Cs<sub>2</sub>AsF<sub>5</sub> in #107
functional: SCAN+rVV10
remark: doubtful
direction-averaged hole mass m<sub>h</sub> (harmonic mean): 6.915 m_0

CaO in #194, -0.75% (0001) biaxial strain
functional: PBEsol
static dielectric constant: 13.5
experiment: unstrained CaO (Fm-3m): static permittivity 11.1 (infrared dielectric response)

AlAs in Pa-3, on the lattice of GaAs
functional: GAM
lowest ω<sub>opt</sub>(Γ) (< 0 if imaginary): 90.42 cm^-1

HfRe<sub>3</sub>S<sub>6</sub>Te<sub>2</sub> in #156
functional: r2SCAN+D3(BJ)
lowest ω<sub>opt</sub>(Γ) (< 0 if imaginary): 13.45 cm^-1

BaAgO<sub>2</sub> in #123
functional: HSEsol
atomic volume: 16.1 Å³ per atom

ordered Zn<sub>0.5</sub>Cd<sub>0.5</sub>S in #26
functional: PET-OMat-S (machine-learned potential)
orientation-averaged phonon thermal conductivity at 300 K: 10.90 W/m-K
direction-averaged lattice contribution to the thermal conductivity at 300 K with every element isotopically pure: 11.44 W/m-K

ordered In<sub>0.2</sub>Ga<sub>0.6</sub>Al<sub>0.2</sub>P in #160
functional: r²SCAN
atomic volume: 21.4 Å³ per atom

Mg<sub>3</sub>Ta<sub>2</sub>NbN<sub>6</sub> in #12
functional: r2SCAN+SOC
computed bandgap energy: 0.00 eV

Sc<sub>4</sub>LiMg in #2
functional: HSE06
ΔE<sub>f</sub>: 0.03 eV atom⁻¹

Zr<sub>2</sub>CuAs<sub>4</sub> in #115
functional: HSE06
atomic volume: 18.4 Å³ per atom

Sr<sub>2</sub>LaTaO<sub>6</sub> in #12
functional: HSE06
computed bandgap energy: 5.14 eV

BaGaBi in #156
functional: LDA
ΔE<sub>f</sub>: -0.66 eV atom⁻¹

KClF6 in R-3, +2.25% uniaxial strain along [11-20], other dimensions held
functional: r²SCAN
E(ε) − E(0): 0.706 meV per atom
uniaxial stress (+ tensile, − compressive): 0.666 GPa

Ra<sub>4</sub>SO<sub>3</sub> in #12
functional: HSE06
ΔE<sub>f</sub>: -2.16 eV atom⁻¹

ZrScRh<sub>10</sub> in #12
functional: PBEsol
N(E) within ~0.4 eV of E<sub>F</sub>: 1.124 states/eV per atom
VRH shear modulus G: 125.3 GPa
E<sub>VRH</sub>: 320.4 GPa
highest phonon frequency at q = 0 for the cell used in the calculation: 254.0 cm^-1
formation energy referenced to the Cmmm phases of ZrRh<sub>5</sub> and ScRh<sub>5</sub>: 0.943 meV per atom
polycrystalline Poisson's ratio ν (Hill average): 0.279

A15 Mo3Ge in Pm-3n
functional: LDA
N(E) within ~0.4 eV of E<sub>F</sub>: 0.459 states/eV per atom

HfMoGe in #62
functional: r²SCAN
longest Hf–X distance (X = first-shell neighbor): 3.130 Å

NaAg<sub>2</sub>Cl<sub>3</sub> in #139
functional: MS0
atomic volume: 21.8 Å³ per atom

ordered ThNBr<sub>0.75</sub>Cl<sub>0.25</sub> in #107
functional: r²SCAN
average electron effective mass: 0.74 m_0

BeZn<sub>2</sub>Te<sub>3</sub> in #44
functional: r²SCAN
ΔE<sub>f</sub>: -0.52 eV atom⁻¹

hexagonal HoCo3B2 in P6/mmm
functional: LDA+U
remark: doubtful
N(E) within ~0.2 eV of E<sub>F</sub>: 0.553 states/eV per atom
DOS spin polarization near E<sub>F</sub>: -6.39 %

ScPb in #11
functional: HSE06
computed bandgap energy: 0.00 eV

GeClBr in #12, at 2 GPa
functional: RS-DDH
computed bandgap energy: 3.49 eV

Ti<sub>2</sub>Co in #139, at 4 GPa
functional: PBEsol
remark: without LO-TO splitting
ω<sub>max</sub>(Γ): 343 cm^-1

Pb<sub>2</sub>CaBiBr<sub>2</sub>Cl in #123
functional: HSE06
computed bandgap energy: 0.00 eV

ordered Sc<sub>0.5</sub>Ga<sub>0.5</sub>N in #59
functional: PBEsol
ΔE<sub>f</sub>: -1.08 eV atom⁻¹

Pb<sub>3</sub>MgS<sub>2</sub>Se<sub>2</sub> in #166
functional: HISS+SOC
computed smallest direct gap: 0.732 eV

rhombohedral LiNO3 in R32
functional: vdW-DF-cx
atomic volume: 10.2 Å³ per atom

SrCuBi in #109
functional: PBEsol
ΔE<sub>f</sub>: -0.48 eV atom⁻¹

ordered Sc<sub>0.2</sub>Ga<sub>0.6</sub>In<sub>0.2</sub>N in #44
functional: SevenNet-0 (machine-learned potential)
remark: doubtful: the cell and its end members may not have kept one structure
formation energy referenced to the Immm phases of Sc<sub>4</sub>InN<sub>5</sub> and Ga<sub>4</sub>InN<sub>5</sub>: 13.50 meV per atom

In<sub>2</sub>AlSb<sub>3</sub> in #156
functional: r²SCAN
lowest ω<sub>opt</sub>(Γ) (< 0 if imaginary): 25.29 cm^-1

ordered Hg<sub>0.4</sub>Zn<sub>0.6</sub>S<sub>0.4</sub>Te<sub>0.6</sub> in #160, sheared by +3% between the [1-100] and [11-20] axes
functional: PET-OMAD-S (machine-learned potential)
lowest ω<sub>opt</sub>(Γ) (< 0 if imaginary): 17.05 cm^-1